Calculated properties

[DFT-r2SCAN] CeCuGe (P63/mmc), +1.6% biaxial strain in the (0001) plane, other dimensions held: density of states within about 0.2 eV of the Fermi energy = 0.481 states/eV per atom, DOS spin polarization near E_F = 81.39 %, maximum local spin moment = 0.987 Bohr magnetons, energy difference ΔE with respect to the unstrained lattice = 6.376 meV atom⁻¹, average in-plane normal stress (+ tensile, − compressive) = 3.051 GPa; vs experimental value: unstrained CeCuGe (P63/mmc): ordered moment 1.11 μB (for Ce, 1.5 K, neutron powder diffraction)
[AM05] Ti₄WC₅ (P6̄m2, no. 187): density of states within about 0.2 eV of the Fermi energy = 0.424 states/eV per atom